According to r2SCAN, zinc-blende InN (-1.6% biaxial strain parallel to (001)) has a mean atomic volume of 15.5 Å³/atom. Measurements on unstrained InN (P63mc) find a volume of 15.39 Å³/atom (diffraction). According to LDA, GeSb$_2$Se$_4$ in R$\bar{3}$m (P = 0.5 GPa) has a mean atomic volume of 24.0 Å³/atom. At the HSEsol level, RhPt$_2$Zn in Cmmm (-4.5% biaxial strain parallel to (001)) shows a mean atomic volume of 13.3 Å³/atom. At the MS1 level, ZrGe$_5$N$_8$ in R$\bar{3}$m shows a mean atomic volume of 10.7 Å³/atom. At the r2SCAN level, A15 Cr$_3$Pt (P = 1.5 GPa) shows a mean atomic volume of 12.4 Å³/atom. Experiment gives Cr3Pt (Pm-3n) at ambient pressure a volume of 13.08 Å³/atom (diffraction). According to r2SCAN, Ag2ZnGeS3Te in Cm has a mean atomic volume of 23.4 Å³/atom. At the r²SCAN+D3(BJ)-ATM level, Ru$_2$O$_3$ in R$\bar{3}$c shows a mean atomic volume of 10.4 Å³/atom. At the PBEsol level, Nb$_2$ZnC in P6$_3$/mmc shows a mean atomic volume of 14.2 Å³/atom.